At the RPBE level, monoclinic Ti₂Zr₃HfN₆ (Cm) shows a D(E) averaged from about 0.4 eV below to about 0.4 eV above E_F of 0.375 states/eV per atom.
At the PET-OMAD-S+D3(BJ) (machine-learned potential) level, tetragonal Ge₂SiN₄ (I-42d) shows a formation energy of -0.59 eV atom⁻¹.
According to DFT (PBEsol), cubic HgWRb₂F₆ (Fm-3m) has a formation energy of -2.15 eV atom⁻¹.
According to TPSS, orthorhombic strontium titanate (SrTiO₃) (Amm2) (remark: doubtful: it includes the strain energy of another functional's geometry) has a ΔE relative to R3m of 0.24 meV per atom.
According to GFN1-xTB (tight binding), graphite (carbon) (P6₃/mmc) (+3% biaxial strain in the (0001) plane, other dimensions held) (remark: without LO-TO splitting) has an ω_max(Γ) of 1247 cm-1. In the lab, unstrained C (hexagonal graphite, P63/mmc) shows a highest zone-centre phonon of 1588 cm⁻¹ (298 K, E1u mode, infrared-active, infrared reflectance).
At the MEAM (force field) level, MnFe2Ni9 (P-3m1) (+1.5% uniaxial strain along [1-100]) shows a strain energy E_s of 1.705 meV per atom and an axial stress under uniaxial loading (tensile positive) of 3.212 GPa.
According to DFT (PBE), indium antimonide (InSb) has a bulk modulus B of 37 GPa. In experiments on it, the bulk modulus is 47 GPa (zincblende).
At the DFT (PBE) level, gallium phosphide (GaP) shows a calculated min. direct gap of 1.587 eV. Experimentally, it has a smallest direct gap of 2.78 eV (E0 end point of the alloy series).